## ordered Ga0.5Al0.5As [P3m1]
DFT (PBE) results
mean atomic volume: 23.7 Å³/atom

## NaSrTa2O6 [Cmmm], (001)-plane biaxial strain: +2%
DFT (PBEsol) results
remark: doubtful
mean atomic volume: 12.9 Å³/atom

## pyrite-type PtP2 [Pa-3], (001)-plane biaxial strain: +3%
PET-OMat-S (machine-learned potential) results
mean atomic volume: 16.6 Å³/atom
experiment: unstrained PtP2 (Pa-3): volume = 15.40 Å³/atom (diffraction)

## LaYCr2O6 [R3], uniaxial strain ε = -1% along [0001]
MACE-MPA-0 (machine-learned potential) results
mean atomic volume: 11.9 Å³/atom

## α-cristobalite-like CO2 [P41212]
DFT (PBEsol) results
mean atomic volume: 7.6 Å³/atom
experiment: CO2 (Pa-3): volume = 14.82 Å³/atom (150 K, diffraction)

## ordered CdTe0.5Se0.5 [Cm]
PET-MAD-S 1.6 (machine-learned potential) results
mean atomic volume: 32.0 Å³/atom

## Ag3Ni3Sn2 [R3m]
DFT (PBEsol) results
mean atomic volume: 15.3 Å³/atom

## wurtzite GaN [P63mc], +0.75% biaxial strain in the (0001) plane
GFN1-xTB (tight binding) results
mean atomic volume: 13.1 Å³/atom
experiment: unstrained GaN (P63mc): volume = 11.52 Å³/atom (diffraction)

## matlockite (PbFCl) [P4/nmm], (100)-plane biaxial strain: -3%
PET-OMAD-S (machine-learned potential) results
mean atomic volume: 19.3 Å³/atom
experiment: unstrained PbFCl (P4/nmm): volume = 20.40 Å³/atom (diffraction)

## TaMoIrCo5 [Amm2], +3% biaxial strain in the (001) plane
DFT (PBE) results
mean atomic volume: 12.9 Å³/atom

## Mg3Cd [P63/mmc]
DFT (PBE) results
mean atomic volume: 21.8 Å³/atom

## AgAu2 [Immm]
PET-OMat-S (machine-learned potential) results
mean atomic volume: 17.9 Å³/atom

## AgInTe2 [R3m]
rev-vdW-DF2 results
mean atomic volume: 27.7 Å³/atom
experiment: AgInTe2 (I-42d): volume = 33.02 Å³/atom (diffraction)

## Li2Ce [Fd-3m]
DFT (PBEsol) results
mean atomic volume: 22.3 Å³/atom

## Pb2SnTiO6 [P4mm]
MACE-MPA-0 (machine-learned potential) results
mean atomic volume: 14.8 Å³/atom

## CdSnO2 [P4mm]
rev-vdW-DF2 results
mean atomic volume: 17.4 Å³/atom